Calculations on Cs3NbO8 (#121) with MACE-MPA-0 (machine-learned potential) yield a C44 of 11.37 GPa, a Voigt-Reuss-Hill Poisson ratio ν_VRH of 0.326, a longitudinal sound velocity vl (polycrystalline) of 3.338 km/s, a polycrystalline shear wave velocity of 1.697 km/s and a Debye temperature ΘD from the average sound velocity of 208.6 K.
With DFT (PBEsol), we obtain for Sc2GaAlO6 (#187) (+1.6% strain applied along the [0001] axis) an effective mass of electrons of 0.54 m₀.
Calculations on CdZn5S6 (#156) with DFT-LDA yield a mean atomic volume of 19.4 Å³/atom.
With DFT (PBE), we obtain for GeZrO4 (#11) (uniaxially strained by +2% along [010], zero transverse strain) an energy relative to the unstrained structure of 2.829 meV atom⁻¹ and a longitudinal stress in uniaxial tension (+) or compression (−) of 4.000 GPa.
With PET-OMAD-S (machine-learned potential), we obtain for GeSi7 (#160) (-1.5% (0001) biaxial strain) a mean atomic volume of 19.9 Å³/atom.
Calculations on PtSb4 (Ccce) with DFT-LDA yield a DOS within ~0.4 eV of EF of 0.547 states/eV per atom.
With DFT (PBE), we obtain for MgCaF4 (#65) a formation energy per atom of -3.69 eV atom⁻¹.
Calculations on YSi2NbO8 (#82) (-1.2% (001) biaxial strain) with DFT (PBE) yield an energy relative to the unstrained structure of 4.146 meV atom⁻¹ and an average in-plane normal stress (+ tensile, − compressive) of -5.316 GPa.
Calculations on Ge4N4OS (Cm) (-2% uniaxial strain along [010]) with SevenNet-0 (machine-learned potential) yield a mean atomic volume of 14.8 Å³/atom.
Calculations on Zr2SiGe (#31) (-2% (001) biaxial strain) with DFT-LDA yield a mean atomic volume of 16.9 Å³/atom.
With DFT (PBEsol), we obtain for AlVO4 (aluminum vanadate) (#119) (remark: doubtful) an effective mass of electrons of 0.43 m₀.
Measurements on MoP (P-6m2) find a highest zone-centre phonon of 409 cm⁻¹ (single crystal, Raman at room temperature). Calculations on MoP (molybdenum phosphide) (#187) with DFT (PBEsol) (remark: without LO-TO splitting) yield a highest phonon wavenumber at q = 0 (without LO–TO splitting) of 412 cm⁻¹.